First-principles data

[PBEsol] PdFe₅Pt₂ [Imm2], on the lattice of Mn2Fe5Pd (remark: doubtful): nearest-neighbor distance averaged over all atoms = 2.404 angstrom, average distance from the Pt site to its 12 nearest neighbors = 2.513 angstrom
[PBEsol] CSi₅ [R32], +0.5% biaxial strain in the (0001) plane: atomic volume = 16.2 Å^3/atom
[PET-OMat-S (machine-learned potential)] ZnHg₂MgSe₄ [R3m] (remark: without LO-TO splitting): top zone-centre optical mode = 282 cm^-1
[PBEsol] SnLuO [P4/nmm]: atomic volume = 18.7 Å^3/atom
[PBEsol] MnNi₂Sb [Pm3̄m], -2.4% biaxial strain in the (001) plane: atomic volume = 13.7 Å^3/atom [observed: unstrained MnNi2Sb (Fm-3m): volume 13.50 Å³/atom (diffraction)]
[PBEsol] Na₂TeCl₄Br₂ [I4/mmm]: m_e* = 0.43 mₑ
[r²SCAN] Bi₄AuPd₅ [Immm], at 6 GPa: distance from palladium to the furthest atom in its first coordination sphere = 2.864 angstrom, volume change = -5.098 %
[EAM (force field)] Ni₇Mo [Fm3̄m], -3% biaxial strain in the (001) plane: E_strained − E_unstrained = 11.72 meV atom⁻¹, average in-plane stress (tensile positive) = -6.026 GPa
[r²SCAN] SnHf₃Cd₄O₁₂ [P1̄], -1.5% uniaxial strain along [001]: length of lattice vector a = 5.515 angstrom, unit cell dimension b = 5.674 angstrom, unit cell dimension c = 7.829 angstrom, theoretical density = 8.783 g/cm³, nearest-neighbor distance averaged over all atoms = 2.107 angstrom, shortest O–neighbor distance in the first coordination shell = 2.062 angstrom
[rev-vdW-DF2] ScGe2BiTe5 [P3m1], -3% biaxial strain in the (0001) plane: calculated energy gap = 0.32 eV
[r2SCAN+rVV10] NiN₄H₆O₄ [C2/m] (remark: doubtful): hole effective mass (harmonic mean over directions) = 6.536 mₑ
[PBEsol] Mo₂W₄Nb [Cm], -1.5% biaxial strain in the (001) plane: DOS within ~0.2 eV of E_F = 0.433 states/eV per atom, E_strained − E_unstrained = 11.70 meV atom⁻¹, average in-plane stress (tensile positive) = -7.510 GPa